Na8Cu3Mn2O10 [Cm] by PBE+U => unit-cell parameter a 8.214 Å, unit-cell parameter b 14.30 Å, unit-cell edge length c 5.846 Å, conventional-cell β 110.9 °
C16 Zr₂Ni, under biaxial strain of +0.8% in the (001) plane by DFT-PBE => unit-cell parameter a 6.554 Å, unit-cell edge length c 5.193 Å, theoretical density 7.180 g/cc, average nearest-neighbor distance 2.716 Å, shortest bond length from Ni to its first coordination sphere 2.597 Å, maximum first-shell bond length around nickel 2.776 Å [experiment: unstrained Zr2Ni (CuAl2 (C16) type, I4/mcm): a = 6.483, c = 5.267 Å (298 K); unstrained Zr2Ni (I4/mcm): density 7.234 g/cm³ (single crystal, 293 K)]
Na₂CO₃ [C2/m], under biaxial strain of +1.2% in the (100) plane by DFT-PBE => unit-cell parameter a 8.891 Å, unit-cell parameter b 5.404 Å, unit-cell edge length c 6.217 Å, theoretical density 2.411 g/cc, average nearest-neighbor distance 1.695 Å, shortest bond length from Na to its first coordination sphere 2.349 Å [experiment: Na2CO3 (C2/m): a = 8.905, b = 5.237, c = 6.045 Å (on the paper's own axes); unstrained Na2CO3 (C2/m): density 2.53 g/cm³ (printed as specific gravity)]
Pd₆GeSi₂ [P-62m], under biaxial strain of +2% in the (0001) plane by DFT-r2SCAN => unit-cell parameter a 6.664 Å, unit-cell edge length c 3.404 Å, theoretical density 9.733 g/cc, average nearest-neighbor distance 2.495 Å, shortest bond length from Si to its first coordination sphere 2.424 Å, maximum first-shell bond length around silicon 2.669 Å
Sr₃ZrTi₂O₉ [P-3m1], under biaxial strain of +0.75% in the (11-20) plane by DFT-PBEsol => unit-cell parameter a 5.638 Å, unit-cell edge length c 6.949 Å, theoretical density 5.187 g/cc, average nearest-neighbor distance 2.121 Å, shortest bond length from Sr to its first coordination sphere 2.757 Å, maximum first-shell bond length around strontium 2.934 Å
LiBiS2 [P4/mmm] by DFT-PBE => unit-cell parameter a 4.006 Å, unit-cell edge length c 5.448 Å, theoretical density 5.319 g/cc, average nearest-neighbor distance 2.724 Å, shortest bond length from S to its first coordination sphere 2.724 Å, maximum first-shell bond length around sulfur 2.832 Å
InGa₂AlO₆ [Cm] by DFT-PBEsol => unit-cell parameter a 12.53 Å, unit-cell parameter b 3.110 Å, unit-cell edge length c 5.904 Å, theoretical density 5.586 g/cc, average nearest-neighbor distance 1.858 Å, conventional-cell β 102.9 °
Li2CdZnP2 [R3m], -3% uniaxial strain along [1-100] by DFT-PBE => unit-cell parameter a 4.115 Å, unit-cell edge length c 20.77 Å, theoretical density 4.074 g/cc, average nearest-neighbor distance 2.506 Å, shortest bond length from Li to its first coordination sphere 2.491 Å, maximum first-shell bond length around lithium 2.971 Å
SnWO5 [Amm2], -1% biaxial strain in the (010) plane by DFT-PBEsol => unit-cell parameter a 3.770 Å, unit-cell parameter b 3.816 Å, unit-cell edge length c 13.42 Å, theoretical density 6.582 g/cc, average nearest-neighbor distance 1.889 Å, shortest bond length from O to its first coordination sphere 1.768 Å
HfCoGa₅ [P4/mmm], under biaxial strain of +0.5% in the (001) plane by DFT-PBE => unit-cell parameter a 4.174 Å, unit-cell edge length c 6.606 Å, theoretical density 8.453 g/cc, average nearest-neighbor distance 2.583 Å, shortest bond length from Co to its first coordination sphere 2.459 Å, maximum first-shell bond length around cobalt 2.459 Å
Ni8In3Bi [P-6m2] by DFT-PBE => unit-cell parameter a 4.350 Å, unit-cell edge length c 10.63 Å, theoretical density 9.754 g/cc, average nearest-neighbor distance 2.542 Å, shortest bond length from In to its first coordination sphere 2.511 Å, maximum first-shell bond length around indium 2.830 Å
MoVS4 [P-6m2], +0.5% biaxial strain in the (0001) plane by PBE+D3(BJ) => unit-cell parameter a 3.161 Å, unit-cell edge length c 11.79 Å, theoretical density 4.479 g/cc, average nearest-neighbor distance 2.375 Å, shortest bond length from Mo to its first coordination sphere 2.400 Å, maximum first-shell bond length around molybdenum 2.400 Å